Simulation summary

compound  space group  case  theory  cell volume per atom [Å³ per atom]  experimental value
Ca2Co3Au  R-3m  -2% biaxial strain in the (10-10) plane  CHGNet 0.3.0 (machine-learned potential)  16.8  -
Ga<sub>3</sub>B<sub>4</sub>P<sub>7</sub>  I-4m2  at 3 GPa  DFT-PBEsol  14.5  -
MnCoNiMg  F-43m  -  WC  12.1  -
AgAlSe2  P3m1  -1% biaxial strain in the (0001) plane  OFR2  20.7  unstrained AgAlSe2 (I-42d): volume 23.83 Å³/atom (diffraction)